First-principles data

Calculations on HgGa4P4Te [R3m] with MACE-MPA-0 (machine-learned potential) yield a formation energy from the elements of -0.3 eV atom⁻¹.
With GW (G0W0 from r2SCAN), we obtain for La3AgO6 (lanthanum silver oxide) [P2/m, no. 10] (with the lattice vectors of La3CuO6) a calculated direct gap Eg,dir of 2.973 eV.
With MACE-MPA-0 (machine-learned potential), we obtain for La2Pt3Ag3 intermetallic [Amm2, no. 38] an isotropic shear modulus μ (Hill approximation) of 21.87 GPa, an E_VRH of 59.70 GPa, a νH of 0.365, a longitudinal acoustic velocity (polycrystalline average) of 2.997 km/s, an aggregate shear-wave velocity VS of 1.384 km/s and a ΘD (elastic) of 166.7 K.
With HSE, we obtain for delafossite LaCuO2 [R-3m] (+1.6% biaxial strain in the (10-10) plane, other dimensions held) a calculated direct gap Eg,dir of 4.000 eV, a total energy per atom referenced to zero strain of 7.208 meV/atom and a mean in-plane stress σ∥ (positive = tensile) of 3.862 GPa.
With r2SCAN+D3(BJ), we obtain for C9H6FeO8 [P-1, no. 2] (at 1 gigapascals) a lowest ω_opt(Γ) (< 0 if imaginary) of 40.05 cm^-1.
Calculations on InHg2AgSe2S2 [Pc, no. 7] with PET-OMat-S (machine-learned potential) yield an isotropic shear modulus μ (Hill approximation) of 15.35 GPa, an E_VRH of 41.41 GPa, a highest zone-center phonon frequency of the computed cell of 275.2 cm^-1, an energy per atom referenced to the Fmm2 atomic arrangement of -1.620 meV/atom, a νH of 0.349 and a longitudinal acoustic velocity (polycrystalline average) of 3.246 km/s.
With GGA-PBEsol, we obtain for CdTiO3 (cadmium titanium oxide) [I4/mcm, no. 140] a volume of 11 Å³ per atom. Experimentally, CdTiO3 (Pna21) has a volume of 11.03 Å³/atom (diffraction).
Calculations on WTa5Al2 [P-4m2] with HSE yield a calculated Eg of 0.0 eV.
With PET-OMat-S+D3(BJ) (machine-learned potential), we obtain for Mg2SiS4 [P-3m1, no. 164] (+1% uniaxial deformation along [11-20]) a volume of 19 Å³ per atom.
Calculations on CuO2F [C2221, no. 20] with PBEsol+DMFT yield a maximum long-time d-shell magnetic moment in the paramagnetic phase of 0.104 μB, a maximum instantaneous local moment of a d shell of 0.915 μB and a ratio of the quasiparticle effective mass to the band mass of 1.465.
With r²SCAN, we obtain for Nb8CuNi3Pt12 intermetallic [R-3m, no. 166] a mass per unit volume of 14.76 g/cc, a nearest-neighbor distance averaged over all atoms of 2.617 Å, a cell parameter a of 10.44 Å, a c lattice constant of 11.87 Å and an average distance from the Pt site to its first coordination shell of 2.704 Å.
Calculations on SrScAuSe3 [P21/m] with PET-OMAD-S (machine-learned potential) yield an isotropic shear modulus μ (Hill approximation) of 24.17 GPa, an E_VRH of 62.29 GPa, a νH of 0.288, a longitudinal acoustic velocity (polycrystalline average) of 3.472 km/s, an aggregate shear-wave velocity VS of 1.894 km/s and a ΘD (elastic) of 220.3 K.
Calculations on MnInAl2 intermetallic [I4/mmm, no. 139] with PBEsol+SOC yield a net spin moment of 0.5 μB/atom.
With DFT-LDA, we obtain for VMnCoNi [Pmmm] a bulk modulus B of 268 GPa.
With r²SCAN, we obtain for LaCoSi (lanthanum cobalt silicide) [P4/nmm, no. 129] a net spin moment of 0.1 μB/atom.
With r2SCAN+D3(BJ), we obtain for C7H9NO6S [P-1] (at 1.5 GPa) a lowest ω_opt(Γ) (< 0 if imaginary) of 55.53 cm^-1.
Calculations on Ba2CuO3 [Immm] (-0.8% biaxial strain in the (001) plane) with r²SCAN yield a volume of 17 Å³ per atom.
Calculations on La4PdAg3 intermetallic [Pmm2, no. 25] (+1.5% isotropic strain within the (001) plane) with TASK yield a calculated Eg of 0.0 eV.
Calculations on Ba6Zn2AgIn3 [Immm] with HSE yield an electronic density of states near the Fermi level (within about 0.4 eV) of 0.718 states/eV per atom.
Calculations on Ag2ZnGeS2Se2 [Fmm2] with HSE yield a calculated Eg of 1.1 eV.
With evGW0@r2SCAN, we obtain for SrBi2O4 (strontium bismuth oxide) [C2/m, no. 12] a calculated Eg of 3.9 eV.
Calculations on Al2InAs3 (aluminum indium arsenide) [Cmc21, no. 36] (-1.5% uniaxial deformation along [001]) with HSE yield a calculated Eg of 2.0 eV.
Calculations on Sc4PtNi2In intermetallic [R-3m, no. 166] with GGA-PBEsol yield an electronic density of states near the Fermi level (within about 0.2 eV) of 0.678 states/eV per atom, an isotropic shear modulus μ (Hill approximation) of 35.20 GPa, an E_VRH of 95.63 GPa, a stiffness matrix element C11 of 166.5 GPa, a stiffness matrix element C12 of 93.27 GPa and a stiffness matrix element C13 of 79.31 GPa.
With PET-MAD-S 1.6 (machine-learned potential), we obtain for FrRb2Ag3Sb2 (francium rubidium silver antimonide) [R-3m, no. 166] an isotropic shear modulus μ (Hill approximation) of 8.68 GPa, an E_VRH of 22.62 GPa, a stiffness matrix element C11 of 29.67 GPa, a stiffness matrix element C12 of 13.41 GPa, a stiffness matrix element C13 of 13.69 GPa and a stiffness matrix element C33 of 31.54 GPa.
With HSE, we obtain for In7Pb5 intermetallic [Pmm2, no. 25] a volume of 29 Å³ per atom.
Calculations on Hf3Ta2N5 (hafnium tantalum nitride) [C2/m, no. 12] with PET-OMAD-S (machine-learned potential) yield a lowest ω_opt(Γ) (< 0 if imaginary) of 70.80 cm^-1.
With HSE, we obtain for Cd6S4SeTe [Cm] a calculated Eg of 1.2 eV.
With MS2, we obtain for AlInNSb [Pmc21, no. 26] (remark: doubtful: it includes the strain energy of another functional's geometry) a formation energy from the elements of -0.2 eV atom⁻¹.
With PET-MAD-S 1.6 (machine-learned potential), we obtain for TaW3Cu2 intermetallic [Cmmm, no. 65] (+3% uniaxial deformation along [010]) a volume of 15 Å³ per atom.
With MACE-MPA-0 (machine-learned potential), we obtain for Mn7CuN2 [P4/mmm] (remark: without LO-TO splitting) a highest optical phonon frequency at Γ of 624 cm^-1.
With r2SCAN+rVV10, we obtain for ZrTiO4 (zirconium titanium oxide) [P-421m, no. 113] (-1% uniaxial deformation along [001]) a volume of 12 Å³ per atom.
With revTPSS, we obtain for Lu2IrCo [P4/mmm] (on the lattice of Sc2IrCo) an electronic density of states near the Fermi level (within about 0.2 eV) of 0.353 states/eV per atom and an average Fermi velocity of 6.014 10⁵ m/s.